Computed values

crystal & space group & system & theory & remark & result & measured \\
\hline
In4P3As & I-42m & neutral P vacancy (site 2 of 2), 32-atom cell & r2SCAN & - & average outward relaxation of the first-neighbor shell around the defect -0.198 Å; largest displacement of a host atom 0.211 Å & - \\
ordered Ga₀.₅Al₀.₅N & #156 & neutral aluminum antisite on the gallium site (AlGa) (site 2 of 2), 32-atom cell, μi = μi(pure element) & rSCAN & doubtful: it includes the strain energy of another functional's geometry & E_form -1.98 eV & - \\
AlGa3H12 & R-3m & - & r2SCAN & - & average volume per atom 12.2 Å3/atom & - \\
ordered GaAs₀.₆Sb₀.₄ & #8 & neutral arsenic vacancy (VAs) (site 3 of 3), 30-atom supercell & PBE+D3(BJ) & doubtful & net spin magnetisation per cell 0.474 μB; maximum atom-resolved spin moment 0.029 μB & - \\
Sn₂CuAu & - & (10-10)-cut slab, ~8 Å thick, outermost Sn replaced by In & PBE+D3 & - & work function φ 3.93 eV & - \\
FeNi & #166 & - & PBEsol & - & magnetization M 1.53 μB per atom & FeNi (alloy, Fm-3m): saturation moment per atom = 1.64 μB (magnetic induction) \\
ordered Zn₀.₂₅Cd₀.₇₅Cl₁.₅Br₀.₅ & #156 & - & HSE06@PBE & - & calculated Eg 3.98 eV & - \\
Sb & - & (0001) film, about 15 Å thick, with As for the outermost Sb & PBEsol & - & work function φ 4.98 eV & - \\
ordered Sb₂Se₁.₅Te₁.₅ & #6 & neutral selenium vacancy (VSe) (site 5 of 6), 40-atom cell, μi = μi(pure element) & SevenNet-l3i5 (machine-learned potential) & doubtful: it includes the strain energy of another functional's geometry & E_form 0.89 eV & - \\
Ta2NbN3 & P-62c & - & PBEsol & - & C33 687.0 GPa; C44 196.7 GPa & - \\
(010)-oriented SrCl₂ surface & #58 & 6.6 Å thick film & HSE06@PBE & - & electron affinity χ 2.11 eV & - \\
ordered Sn₀.₂₅Ge₀.₇₅SSe & - & atomically thin sheet & revPBE & doubtful: it includes the strain energy of another functional's geometry & E_mix (reference: SnSSe and GeSSe sheets of the same type) 15.41 meV per atom & - \\
TeSe & #154 & iodine-for-selenium substitution (ISe), biaxial ε∥ = +1.6% on (0001), doping level 1/12 & PET-OMAD-S+D3(BJ) (machine-learned potential) & - & substitutional energy -0.01 eV & - \\
Zn₆S₂Se₃Te & #6 & - & LAK & doubtful: it includes the strain energy of another functional's geometry & formation energy -0.88 eV atom⁻¹ & - \\
Hf3Ge3N8 & Imm2 & C substituting for N (next to 2 Ge and 2 Hf), 1 in 16 & r2SCAN & - & unit cell dimension a 5.984 Å; unit cell dimension b 6.252 Å; c 9.088 Å; mean dopant–neighbour distance over the 4 closest atoms 2.156 Å; relative variation of the volume per atom 1.347 % & - \\
WTaS₄ & #51 & atomically thin sheet, 1L & PBE+rVV10L & - & DOS within ~0.2 eV of EF 0.430 states/eV per atom & - \\